With GGA-PBEsol, we obtain for MgZnO2 (R3m) (-2.4% biaxial strain in the (0001) plane) a volume of 12 Å³/atom.
Calculations on Y2PTe2S (P-3m1) with GGA-PBEsol yield a volume of 24 Å³/atom.
Measurements on GaAs (F-43m) find a volume of 22.59 Å³/atom (diffraction). With GGA-PBE, we obtain for wurtzite GaAs (P63mc) a volume of 24 Å³/atom.
Calculations on ordered Zr<sub>0.75</sub>Ti<sub>0.25</sub>O<sub>2</sub> (P-4m2, no. 115) (at 4 GPa) with MACE-MPA-0 (machine-learned potential) yield a volume of 11 Å³/atom.
With GGA-PBEsol, we obtain for Ge5Se2Te3 (R-3m) (at 2 GPa) a volume of 23 Å³/atom.
Calculations on Ba<sub>2</sub>HgIn<sub>2</sub>O<sub>6</sub> (R-3m, no. 166) with PBE+D3 yield a volume of 20 Å³/atom.
When ZrSiO4 (I41/amd) is measured, the volume is 10.86 Å³/atom (diffraction). Calculations on ZrSiO<sub>4</sub> (Amm2, no. 38) with PET-OMat-S+D3(BJ) (machine-learned potential) yield a volume of 23 Å³/atom.
With PET-OMAD-S (machine-learned potential), we obtain for Pd<sub>2</sub>InP (Pmn2<sub>1</sub>, no. 31) a volume of 16 Å³/atom.